Computed values

With DFT (PBEsol), we obtain for tetragonal GeSi (space group P4/nmm, tetragonal) (at the lattice parameters of PdSi) a near-Fermi-level density of states (DOS, window half-width ≈ 0.4 eV) of 0.357 states/eV per atom, a directionally averaged bare plasma frequency of 12.96 eV, a Drude ħω_p (ab-plane component) of 12.67 eV, an intraband plasma energy for polarisation parallel to the c axis of 13.52 eV, a mean ρ0 × λ over crystal directions of 4.716 10⁻¹⁶ Ω m² and a ρλ figure of merit for basal-plane transport of 4.837 10⁻¹⁶ Ω m². Calculations on Ti6Al3C2N (space group Cm) with r2SCAN+D3(BJ) yield a near-Fermi-level density of states (DOS, window half-width ≈ 0.4 eV) of 0.422 states/eV per atom and a formation energy referenced to the R3m phases of Ti₂AlN and Ti₂AlC of -9.717 meV atom⁻¹. Calculations on Ag8B3C (space group Pm-3m) with r2SCAN+rVV10 yield a near-Fermi-level density of states (DOS, window half-width ≈ 0.4 eV) of 0.428 states/eV per atom. With SG4, we obtain for monoclinic PTaTe (space group C2/m, monoclinic) a near-Fermi-level density of states (DOS, window half-width ≈ 0.4 eV) of 0.461 states/eV per atom. With HSE06 hybrid DFT, we obtain for cubic manganese metal (space group Pm3̄n, cubic) a near-Fermi-level density of states (DOS, window half-width ≈ 0.4 eV) of 1.070 states/eV per atom. Calculations on Sc2SbS (space group C2/m) with MS1 yield a near-Fermi-level density of states (DOS, window half-width ≈ 0.4 eV) of 0.433 states/eV per atom. With HSE06 hybrid DFT, we obtain for ε-dititanium nitride a near-Fermi-level density of states (DOS, window half-width ≈ 0.4 eV) of 0.343 states/eV per atom and a maximum phonon frequency at Γ (simulation cell) of 660.0 cm⁻¹. With r2SCAN+D3(BJ), we obtain for cubic La₄O (space group Pm3̄m, cubic) a near-Fermi-level density of states (DOS, window half-width ≈ 0.4 eV) of 1.054 states/eV per atom. Calculations on monoclinic Ag₂BaCaSn₂ (space group C2, monoclinic) with DFT (PBEsol) yield a near-Fermi-level density of states (DOS, window half-width ≈ 0.4 eV) of 0.347 states/eV per atom, a maximum phonon frequency at Γ (simulation cell) of 164.8 cm⁻¹ and a formation energy referenced to the Imm2 phases of BaAgSn and CaAgSn of 14.00 meV atom⁻¹. Calculations on Fe3GaSi2 (space group P4/mmm) with DFT-LDA yield a near-Fermi-level density of states (DOS, window half-width ≈ 0.4 eV) of 0.646 states/eV per atom. Calculations on monoclinic CuTa₅ (space group P2/m, monoclinic) with PBEsol+SOC yield a near-Fermi-level density of states (DOS, window half-width ≈ 0.4 eV) of 0.812 states/eV per atom. Experiment gives FeO (Fm-3m) an ordered moment of 4.03 μB (for Fe, for the composition Fe₀.₉₉O, at 8 K, by neutron diffraction, on a powder). With AM05, we obtain for orthorhombic ferrous oxide (space group Cmcm, orthorhombic) a near-Fermi-level density of states (DOS, window half-width ≈ 0.4 eV) of 0.735 states/eV per atom and a largest single-site spin moment (m_max) of 3.318 μB. Calculations on monoclinic AlSe₄Ta (space group P2/c, monoclinic) with r2SCAN meta-GGA yield a near-Fermi-level density of states (DOS, window half-width ≈ 0.4 eV) of 0.139 states/eV per atom. With rev-vdW-DF2, we obtain for monoclinic GeHfSiZr₃ (space group C2, monoclinic) a near-Fermi-level density of states (DOS, window half-width ≈ 0.4 eV) of 0.561 states/eV per atom and a formation energy referenced to the I422 phases of Hf₄GeSi and Zr₄GeSi of -2.032 meV atom⁻¹. With optB86b-vdW, we obtain for tetragonal CaMgSn (space group P4/nmm, tetragonal) a near-Fermi-level density of states (DOS, window half-width ≈ 0.4 eV) of 0.218 states/eV per atom. Calculations on tetragonal Al₆NiRu₅ (space group P4/mmm, tetragonal) with DFT-LDA yield a near-Fermi-level density of states (DOS, window half-width ≈ 0.4 eV) of 0.671 states/eV per atom. Calculations on orthorhombic Al₉HfNbW (space group Fmm2, orthorhombic) with SG4 yield a near-Fermi-level density of states (DOS, window half-width ≈ 0.4 eV) of 0.229 states/eV per atom. With HSE12s, we obtain for CaLaRu4P4 (space group Cmmm) a near-Fermi-level density of states (DOS, window half-width ≈ 0.4 eV) of 0.280 states/eV per atom, a Voigt–Reuss–Hill shear modulus of 69.40 GPa, an isotropic Young's modulus in the Voigt–Reuss–Hill (VRH) scheme of 164.4 GPa, a maximum phonon frequency at Γ (simulation cell) of 422.7 cm⁻¹, a formation energy referenced to the I4/mmm phases of CaRu₂P₂ and LaRu₂P₂ of 8.826 meV atom⁻¹ and an isotropic Poisson ratio (VRH) of 0.185. Calculations on orthorhombic AlTa₃Zr₂ (space group Cmmm, orthorhombic) with HSE06 hybrid DFT yield a near-Fermi-level density of states (DOS, window half-width ≈ 0.4 eV) of 0.917 states/eV per atom and a maximum phonon frequency at Γ (simulation cell) of 300.4 cm⁻¹. Calculations on BaRhSiGe2 (space group Fmm2) with LAK yield a near-Fermi-level density of states (DOS, window half-width ≈ 0.4 eV) of 0.413 states/eV per atom. Calculations on Sr2N2Cl (space group C2/c) with DFT-LDA yield a near-Fermi-level density of states (DOS, window half-width ≈ 0.4 eV) of 0.414 states/eV per atom. When Mn2N (orthorhombic, Pbcn) is measured, the ordered moment is 1.6 μB (for Mn, 120 K). With r2SCAN+rVV10, we obtain for orthorhombic dimanganese nitride (space group Pnnm, orthorhombic) a near-Fermi-level density of states (DOS, window half-width ≈ 0.4 eV) of 0.458 states/eV per atom, a spin polarization ratio near the Fermi energy of 4.67 % and a largest single-site spin moment (m_max) of 2.498 μB. With DFT (PBEsol), we obtain for tetragonal As₃Ca₄Cu₄Sb (space group I4mm, tetragonal) a near-Fermi-level density of states (DOS, window half-width ≈ 0.4 eV) of 0.137 states/eV per atom, a Voigt–Reuss–Hill shear modulus of 39.74 GPa, an isotropic Young's modulus in the Voigt–Reuss–Hill (VRH) scheme of 99.26 GPa, a maximum phonon frequency at Γ (simulation cell) of 228.9 cm⁻¹, a formation energy referenced to the P4/nmm phases of CaCuAs and CaCuSb of 10.67 meV atom⁻¹ and an isotropic Poisson ratio (VRH) of 0.249. When FePt (P4/mmm) is measured, the ordered moment is 2.8 μB (for Fe). Calculations on orthorhombic iron platinum (space group Pmma, orthorhombic) with OFR2 yield a near-Fermi-level density of states (DOS, window half-width ≈ 0.4 eV) of 0.787 states/eV per atom and a largest single-site spin moment (m_max) of 2.967 μB. With HSE12, we obtain for monoclinic IrPt₁₀Rh (space group C2/m, monoclinic) (ε_biax = +3% in the (001) plane) a near-Fermi-level density of states (DOS, window half-width ≈ 0.4 eV) of 0.982 states/eV per atom and an average in-plane normal stress (+ tensile, − compressive) of 3.983 GPa. Calculations on Fe2BiSbO8 (space group Immm) with r2SCAN+rVV10 (remark: not the ground state) yield a near-Fermi-level density of states (DOS, window half-width ≈ 0.4 eV) of 0.082 states/eV per atom, a spin polarization ratio near the Fermi energy of 80.33 % and a largest single-site spin moment (m_max) of 4.088 μB. Calculations on monoclinic Ag₂GeLa₂Mg₂Si₃ (space group C2, monoclinic) with DFT (PBEsol) yield a near-Fermi-level density of states (DOS, window half-width ≈ 0.4 eV) of 0.411 states/eV per atom, a Voigt–Reuss–Hill shear modulus of 42.56 GPa, an isotropic Young's modulus in the Voigt–Reuss–Hill (VRH) scheme of 108.9 GPa, a maximum phonon frequency at Γ (simulation cell) of 413.9 cm⁻¹, a formation energy referenced to the I4̄m2 phases of MgLaAgSi₂ and MgLaAgGe₂ of 1.225 meV atom⁻¹ and an isotropic Poisson ratio (VRH) of 0.280. With HSE06 hybrid DFT, we obtain for orthorhombic Ag₃As₄AuCa₄ (space group Imm2, orthorhombic) a near-Fermi-level density of states (DOS, window half-width ≈ 0.4 eV) of 0.017 states/eV per atom. Calculations on tetragonal Sc₃WZn₂ (space group P4/mmm, tetragonal) with optB88-vdW yield a near-Fermi-level density of states (DOS, window half-width ≈ 0.4 eV) of 1.118 states/eV per atom. Calculations on Sn3CdZn2O6 (space group P3m1) with PBEsol+D3 yield a near-Fermi-level density of states (DOS, window half-width ≈ 0.4 eV) of 0.177 states/eV per atom. Calculations on tetragonal Hf₄Si₄TaW₃ (space group I4̄2m, tetragonal) (ε_biax = -0.75% in the (001) plane) with DFT (PBEsol) yield a near-Fermi-level density of states (DOS, window half-width ≈ 0.4 eV) of 0.474 states/eV per atom, a strain energy of 2.423 meV atom⁻¹ and an average in-plane normal stress (+ tensile, − compressive) of -3.236 GPa. Calculations on orthorhombic AuPd₄ (space group Fmmm, orthorhombic) with optB88-vdW yield a near-Fermi-level density of states (DOS, window half-width ≈ 0.4 eV) of 1.446 states/eV per atom.